Computed values

Calculations on ordered Mg0.4Cd0.6S (I-4m2) with HSE06 yield a theoretical smallest direct gap of 2.871 eV, a shear modulus (Hill average) of 19.58 GPa, a Young's modulus (Hill average) of 52.91 GPa, an elastic constant C11 of 92.36 GPa, an elastic constant C12 of 34.73 GPa and an elastic constant C13 of 51.85 GPa. Calculations on O6Pb2ScTa (P4/mbm) (-1% uniaxial deformation along [100]) with PBEsol yield a theoretical smallest direct gap of 1.698 eV. Calculations on 3R-GaSe (under 4.5 GPa) with DD-r2SCANH yield a theoretical smallest direct gap of 2.052 eV. As measured, GaSe (R3m) at ambient pressure has a band gap of 2.0 eV. With HSE06, we obtain for Au2CdGeS4 (Pmn2_1) ((100) biaxial strain, ε = +0.8%) a theoretical smallest direct gap of 2.324 eV. With HSE06+D3, we obtain for SbScSe3 (P2_1/m) a theoretical smallest direct gap of 1.512 eV and a hole mass (harmonic mean over directions) of 0.639 m_e. Calculations on ordered WSe1.25Te0.75 (Cm) (+2.4% uniaxial deformation along [010]) with r2SCAN+D3(BJ) yield a theoretical smallest direct gap of 1.094 eV. Calculations on CsI2KO6 (Pm) (under biaxial strain of +1.5% in the (001) plane, other dimensions fixed) with HSE06 yield a theoretical smallest direct gap of 4.376 eV, an energy relative to the unstrained cell of 0.881 meV/atom and a mean in-plane stress, positive in tension of 0.742 GPa. Calculations on AgCl5Mg2 (Cmcm) with LDA yield a theoretical smallest direct gap of 2.486 eV.